{"formula": "L12 Ni3Fe", "sg": "Pm-3m", "experiment": "ordered moment 2.97 μB (for Fe, neutron diffraction)", "xc": "DFT-LDA", "D(E) averaged from about 0.4 eV below to about 0.4 eV above EF [states/eV per atom]": 1.036, "spin polarization near the Fermi level [%]": -55.39, "largest single-site spin moment (m_max) [μ_B]": 2.761}
{"formula": "Ag2SnSbTe4", "sg": "P2/m", "xc": "HSE06 hybrid DFT", "D(E) averaged from about 0.4 eV below to about 0.4 eV above EF [states/eV per atom]": 0.231}
{"formula": "MoP", "sg": "P3m1", "case": "Br_P, 1/18 substitution", "xc": "r2SCAN meta-GGA", "D(E) averaged from about 0.4 eV below to about 0.4 eV above EF [states/eV per atom]": 0.385}
{"formula": "V2Pd", "sg": "P4/nmm", "xc": "MVS", "D(E) averaged from about 0.4 eV below to about 0.4 eV above EF [states/eV per atom]": 0.890}
{"formula": "Hf3Ti2Se8Te2", "sg": "Cm", "xc": "r²SCAN+D3(BJ)", "D(E) averaged from about 0.4 eV below to about 0.4 eV above EF [states/eV per atom]": 0.261}
{"formula": "Nb3B4", "sg": "C2/m", "case": "vanadium atom occupying a Nb lattice site (7-fold site), 1/15 substitution", "xc": "HSE06 hybrid DFT", "D(E) averaged from about 0.4 eV below to about 0.4 eV above EF [states/eV per atom]": 0.255}
{"formula": "MnFeNiGa", "sg": "F-43m", "xc": "r²SCAN+rVV10", "D(E) averaged from about 0.4 eV below to about 0.4 eV above EF [states/eV per atom]": 0.620, "spin polarization near the Fermi level [%]": 55.49, "largest single-site spin moment (m_max) [μ_B]": 3.147}
{"formula": "Ta5NbN3", "sg": "R3", "xc": "HSE03", "D(E) averaged from about 0.4 eV below to about 0.4 eV above EF [states/eV per atom]": 0.363}